ordered Cd₀.₅Zn₀.₅Te (space group P3m1, trigonal)
functional: bond-order (force field)
remark: without LO-TO splitting
highest Γ-point phonon frequency: 225 cm-1

AsIn, (111) plane strained biaxially by +2.4%, remaining dimensions unchanged
functional: PBEsol
remark: without LO-TO splitting
highest Γ-point phonon frequency: 200 cm-1
measured: unstrained AsIn (F-43m): highest zone-centre phonon = 214.8 cm⁻¹

BaCdFeH₆ (space group F4̄3m, cubic)
functional: PBEsol
remark: without LO-TO splitting
highest Γ-point phonon frequency: 1703 cm-1

HfMn₂O₆Ti (space group R3, rhombohedral)
functional: SevenNet-0 (machine-learned potential)
remark: without LO-TO splitting
highest Γ-point phonon frequency: 619 cm-1

B₂NP (space group R3m, rhombohedral), -0.75% equibiaxial strain in (0001)
functional: GFN1-xTB (tight binding)
remark: without LO-TO splitting
highest Γ-point phonon frequency: 961 cm-1

rutile HfO₂ (space group P4₂/mnm, tetragonal)
functional: LDA
remark: without LO-TO splitting
highest Γ-point phonon frequency: 816 cm-1
measured: HfO2 (P21/c): highest zone-centre phonon = 773 cm⁻¹ (Raman scattering)

Ge₃Pt₅Si₂Ti₅ (space group R3m, rhombohedral)
functional: SevenNet-0 (machine-learned potential)
remark: without LO-TO splitting
highest Γ-point phonon frequency: 265 cm-1

CdMg₃Se₆Zn₂ (space group P3m1, trigonal), strained +2.25% in shear between [11̄00] and [0001]
functional: PBE
remark: without LO-TO splitting
highest Γ-point phonon frequency: 314 cm-1

Li₂MgPb (space group P6₃/mmc, hexagonal)
functional: WC
remark: without LO-TO splitting
highest Γ-point phonon frequency: 351 cm-1

CdZnSeTe (space group P3m1), +1.6% uniaxial strain along [11-20]
functional: PBE+D3
remark: without LO-TO splitting
highest Γ-point phonon frequency: 229 cm-1

AsF₄Na (space group Cmcm, orthorhombic)
functional: PBEsol
remark: without LO-TO splitting
highest Γ-point phonon frequency: 635 cm-1

wurtzite CdTe
functional: PBEsol
remark: without LO-TO splitting
highest Γ-point phonon frequency: 145 cm-1
measured: CdTe (F-43m): highest zone-centre phonon = 141 cm⁻¹ (Raman scattering)